## ordered Ba0.5Ca0.5Se (space group P63/mmc)
HSE06 results
computed band gap: 2.63 eV

## Cd2Ge2AsP3 (space group C2)
evGW@r2SCAN results
computed smallest direct gap: 1.425 eV

## AuZn (space group P213)
PBEsol results
remark: doubtful: the k-mesh, or the interpolation on it, may be too coarse
average DOS within approximately ±0.2 eV of the Fermi level: 0.235 states/eV per atom

## LiInSnTe3Se (space group P1)
WC results
hole conductivity effective mass (directional harmonic mean): 0.252 m₀

## AlGa11 (space group Cm)
PBEsol results
average DOS within approximately ±0.4 eV of the Fermi level: 0.270 states/eV per atom
frequency of the highest optical mode at Γ in the computed cell: 359.5 cm⁻¹

## rock-salt TiC (space group Fm-3m)
WC results
atomic volume: 10.0 Å³ per atom
experiment: volume = 10.13 Å³/atom (diffraction)

## HgBeZnTe3 (space group P3m1)
r2SCAN results
density ρ: 6.332 g/cm^3
average nearest-neighbour interatomic distance: 2.584 angstrom
a: 4.316 angstrom
unit-cell edge length c: 10.69 angstrom
Hg-site bond length averaged over the 4 nearest neighbours: 2.781 angstrom

## BeCd3Se4 (space group I-42m)
r2SCAN results
atomic volume: 25.4 Å³ per atom

## Mg2SiO4 (space group Fd-3m)
AM05 results
atomic volume: 9.6 Å³ per atom
experiment: volume = 9.36 Å³/atom (diffraction)

## Cd5HgS4Te2 (space group P3m1)
Stillinger-Weber (force field) results
B_0: 54 GPa

## Cs2Ga2As2O (space group C2/m), [100], [010] shear strain component = +2.25%
mTASK results
computed band gap: 1.84 eV

## Zr2N2Se (space group P63/mmc), (0001) biaxial strain, ε = -0.5%
PET-OMAD-S+D3(BJ) (machine-learned potential) results
atomic volume: 14.5 Å³ per atom

## YCoIrGe2 (space group I-4m2)
PBEsol results
B_0: 154 GPa

## Cd6S5Se (space group Pmm2)
PET-MAD-S 1.6 (machine-learned potential) results
frequency of the lowest Γ-point optical mode (negative values denote imaginary frequencies): 30.05 cm⁻¹
mean κ_lat (T = 300 K): 7.059 W m-1 K-1
isotopically pure lattice thermal conductivity κ_pure at room temperature, averaged over x, y and z: 7.281 W m-1 K-1

## Ag5InF8 (space group I-4)
BLYP results
remark: doubtful: it includes the strain energy of another functional's geometry
ΔE_f: -1.44 eV per atom

## Nb3Pd (space group Pm-3n)
PBEsol results
atomic volume: 16.9 Å³ per atom

## AlBAs2 (space group P-4m2)
HSE12s results
computed band gap: 1.26 eV

## B1 AlN
PET-OMAD-S (machine-learned potential) results
B_0: 252 GPa
experiment: bulk modulus = 295 GPa (powder, diamond anvil cell equation of state)

## B2 RhAl
PBEsol results
average DOS within approximately ±0.4 eV of the Fermi level: 0.347 states/eV per atom

## Hf2InC MAX phase (space group P63/mmc), P = 12 GPa
r2SCAN results
relative volume change: -7.105 %

## Ti5Ru4Al (space group P4/mmm)
r2SCAN+SOC results
ΔE_f: -0.74 eV per atom

## D022 VPt3
SOGGA11 results
atomic volume: 14.7 Å³ per atom
experiment: volume = 14.36 Å³/atom (diffraction)

## Hf2NbVN2 (space group Pm)
revTPSS results
remark: doubtful: it includes the strain energy of another functional's geometry
ΔE_f: -1.09 eV per atom

## TaMn4Ru (space group F-43m)
r2SCAN results
average DOS within approximately ±0.2 eV of the Fermi level: 0.876 states/eV per atom